Calculated properties

Task: estimate the r2SCAN+rVV10 result for La3Ni4Ga2 (C2/m).
Answer: formation energy per atom -0.48 eV atom⁻¹

Q: What does DFT-r2SCAN give for Gd<sub>3</sub>Al<sub>2</sub> (P4<sub>2</sub>/mnm)?
A: The formation energy per atom is -0.41 eV atom⁻¹.

Q: What does vdW-DF-cx give for Hf8Te7Se32S (C2/m)?
A: The formation energy per atom is -0.63 eV atom⁻¹.

Task: estimate the DFT-r2SCAN result for Zr<sub>10</sub>Hg<sub>3</sub>Sb<sub>3</sub> (P-62m).
Answer: formation energy per atom -0.53 eV atom⁻¹

Q: What does r2SCAN+rVV10 give for CuAu-ordered CuInS2 (P-4m2)?
A: The formation energy per atom is -0.63 eV atom⁻¹.
Measurements on CuInS2 (I-42d) find a formation enthalpy of -221.7 kJ/mol, or -0.5744 eV/atom.

Task: estimate the r2SCAN+rVV10 result for Tl2Se2S (Cmc21).
Answer: formation energy per atom -0.24 eV atom⁻¹

Task: estimate the DFT-r2SCAN result for Y<sub>2</sub>Mo<sub>3</sub>O<sub>12</sub> (Pba2).
Answer: formation energy per atom -2.72 eV atom⁻¹

Task: estimate the HSE06+D3 result for K<sub>17</sub>Be<sub>4</sub>As<sub>8</sub> (R-3m) (ISPIN = 1).
Answer: formation energy per atom -0.44 eV atom⁻¹

Task: estimate the DFT-r2SCAN result for Ni<sub>6</sub>InTe<sub>2</sub> (I4mm).
Answer: formation energy per atom -0.11 eV atom⁻¹

Task: estimate the DFT-r2SCAN result for Y<sub>3</sub>Sc<sub>2</sub>Ga<sub>3</sub>O<sub>12</sub> garnet.
Answer: formation energy per atom -3.26 eV atom⁻¹

Task: estimate the r2SCAN+U result for Mn<sub>3</sub>Nb<sub>6</sub>O<sub>11</sub> (P-3m1).
Answer: formation energy per atom -2.46 eV atom⁻¹

Task: estimate the DFT-r2SCAN result for GeIrTe (Pbca).
Answer: formation energy per atom -0.24 eV atom⁻¹

Task: estimate the DFT-r2SCAN result for double perovskite La<sub>2</sub>MgIrO<sub>6</sub>.
Answer: formation energy per atom -2.77 eV atom⁻¹

Task: estimate the DFT-PBEsol result for Al2Ge2O7 (C2/c).
Answer: formation energy per atom -2.31 eV atom⁻¹

Q: What does DFT-r2SCAN give for Sm<sub>11</sub>Y<sub>5</sub>O<sub>24</sub> (P1)?
A: The formation energy per atom is -3.77 eV atom⁻¹.

Task: estimate the DFT-r2SCAN result for sulvanite-type Cu<sub>3</sub>NbTe<sub>4</sub>.
Answer: formation energy per atom -0.36 eV atom⁻¹

Task: estimate the DFT-r2SCAN result for Na<sub>2</sub>CdSiO<sub>4</sub> (Pc).
Answer: formation energy per atom -2.22 eV atom⁻¹

Q: What does DFT-r2SCAN give for Ca2Pd3 (Immm)?
A: The formation energy per atom is -0.69 eV atom⁻¹.

Task: estimate the DFT-r2SCAN result for Ho<sub>2</sub>Al<sub>3</sub> (Fdd2).
Answer: formation energy per atom -0.49 eV atom⁻¹

Q: What does r2SCAN+rVV10 give for La<sub>3</sub>YO (Pm-3m)?
A: The formation energy per atom is -1.25 eV atom⁻¹.

Q: What does r2SCAN+rVV10 give for K<sub>2</sub>Pb(SeO<sub>4</sub>)<sub>2</sub> (R-3m)?
A: The formation energy per atom is -1.39 eV atom⁻¹.

Q: What does DFT-r2SCAN give for ThHfZr2N4 (R3m)?
A: The formation energy per atom is -1.87 eV atom⁻¹.

Task: estimate the r2SCANh result for La<sub>7</sub>YTi<sub>8</sub>Sb<sub>8</sub>O<sub>48</sub> (P312).
Answer: formation energy per atom -2.86 eV atom⁻¹

Task: estimate the DFT-r2SCAN result for ScRh<sub>2</sub>Sn<sub>2</sub> (Pmmn).
Answer: formation energy per atom -0.77 eV atom⁻¹